{"compound": "Cu2Ga2Sn", "space_group": "P-3m1", "method": "PET-OMat-S (machine-learned potential)", "lowest optical phonon at the zone centre (negative if imaginary) [cm⁻¹]": 61.88}
{"compound": "trigonal Co6PtGe4", "space_group": "#156", "method": "PET-OMat-S (machine-learned potential)", "lowest optical phonon at the zone centre (negative if imaginary) [cm⁻¹]": 54.25}
{"compound": "trigonal InAlPSb", "space_group": "#156", "method": "BEEF-vdW", "lowest optical phonon at the zone centre (negative if imaginary) [cm⁻¹]": 47.67}
{"compound": "tetragonal Ti2Nb3Co5", "space_group": "#123", "method": "PET-OMat-S (machine-learned potential)", "lowest optical phonon at the zone centre (negative if imaginary) [cm⁻¹]": 57.48}
{"compound": "orthorhombic CoNiAg2Al6", "space_group": "#38", "method": "PET-OMat-S (machine-learned potential)", "lowest optical phonon at the zone centre (negative if imaginary) [cm⁻¹]": -78.89}
{"compound": "orthorhombic Ti3Co5Al4", "space_group": "#25", "method": "PET-OMat-S (machine-learned potential)", "lowest optical phonon at the zone centre (negative if imaginary) [cm⁻¹]": -33.86}
{"compound": "C3H5AuClN", "space_group": "P21/m", "system": "at 1 GPa", "method": "HSE06+D3(BJ)", "lowest optical phonon at the zone centre (negative if imaginary) [cm⁻¹]": 34.42}
{"compound": "Ca3GeSe4", "space_group": "P4/mmm", "method": "MACE-MPA-0 (machine-learned potential)", "lowest optical phonon at the zone centre (negative if imaginary) [cm⁻¹]": -106.3}
{"compound": "tetragonal NaMgSb", "space_group": "#129", "system": "+2% uniaxial strain along [110]", "method": "GGA-PBEsol", "lowest optical phonon at the zone centre (negative if imaginary) [cm⁻¹]": 73.34}
{"compound": "rhombohedral LaYSbP", "space_group": "#160", "method": "HSE06", "lowest optical phonon at the zone centre (negative if imaginary) [cm⁻¹]": 103.0}
{"compound": "tetragonal PbGe2SeTe2", "space_group": "#139", "method": "PET-OMat-S (machine-learned potential)", "lowest optical phonon at the zone centre (negative if imaginary) [cm⁻¹]": -95.62}
{"compound": "rhombohedral Cd3Y2O6", "space_group": "#160", "method": "MACE-MPA-0 (machine-learned potential)", "lowest optical phonon at the zone centre (negative if imaginary) [cm⁻¹]": 34.59}
{"compound": "tetragonal Rh2CoAl4", "space_group": "#123", "method": "GGA-PBEsol", "lowest optical phonon at the zone centre (negative if imaginary) [cm⁻¹]": 130.0}
{"compound": "rhombohedral Y4Ti3O12", "space_group": "#148", "method": "MACE-MPA-0 (machine-learned potential)", "lowest optical phonon at the zone centre (negative if imaginary) [cm⁻¹]": -55.25}
{"compound": "orthorhombic Mg6Ni8ZnCd", "space_group": "#65", "method": "MACE-MPA-0 (machine-learned potential)", "remark": "doubtful: it relaxed to a cell whose proportions differ from the given one's by over 8%", "lowest optical phonon at the zone centre (negative if imaginary) [cm⁻¹]": 58.34}
{"compound": "orthorhombic MnIrNiAl", "space_group": "#47", "method": "PET-OMat-S (machine-learned potential)", "remark": "doubtful: it relaxed to a cell whose proportions differ from the given one's by over 8%", "lowest optical phonon at the zone centre (negative if imaginary) [cm⁻¹]": 94.95}
{"compound": "vacancy-ordered double perovskite cesium hexachloroplatinate", "system": "+0.8% uniaxial strain along [110]", "experiment": "Cs2PtCl6 (Fm-3m): refractive index = 1.757 (on a powder)", "method": "GGA-PBEsol", "lowest optical phonon at the zone centre (negative if imaginary) [cm⁻¹]": 47.61, "mean electronic relative permittivity": 3.232, "long-wavelength refractive index (mean over directions)": 1.798}
{"compound": "cubic ScAu4Sn", "space_group": "#216", "method": "SevenNet-0 (machine-learned potential)", "lowest optical phonon at the zone centre (negative if imaginary) [cm⁻¹]": -43.57}
{"compound": "tetragonal AgCuPS4", "space_group": "#82", "method": "MACE-MPA-0 (machine-learned potential)", "lowest optical phonon at the zone centre (negative if imaginary) [cm⁻¹]": 49.49}
{"compound": "cubic Zn3CuSe4", "space_group": "#215", "method": "r²SCAN", "lowest optical phonon at the zone centre (negative if imaginary) [cm⁻¹]": 73.83}
{"compound": "Hf2CrMoN2", "space_group": "Amm2", "method": "GGA-PBEsol", "lowest optical phonon at the zone centre (negative if imaginary) [cm⁻¹]": 59.51}
{"compound": "cubic selenium hexafluoride (SeF6)", "space_group": "#229", "system": "at 6 GPa", "method": "rev-vdW-DF2", "lowest optical phonon at the zone centre (negative if imaginary) [cm⁻¹]": -111.5}
{"compound": "cubic PbSiO4", "space_group": "#216", "method": "GGA-PBEsol", "lowest optical phonon at the zone centre (negative if imaginary) [cm⁻¹]": -163.8}
{"compound": "CoAgAl6", "space_group": "P-6m2", "method": "MACE-MPA-0 (machine-learned potential)", "lowest optical phonon at the zone centre (negative if imaginary) [cm⁻¹]": -92.60}